Computed values

## ordered CdS0.25Se0.75 (R3m)
HSE06 hybrid DFT results
calculated band gap: 1.56 eV

## 2H-gallium phosphide, +3% equibiaxial strain in (11-20), other strain components zero
r2SCAN meta-GGA results
calculated band gap: 1.53 eV
measured: GaP (P63mc): band gap 2.19 eV (nanostructure, film, 10 K, photoluminescence excitation)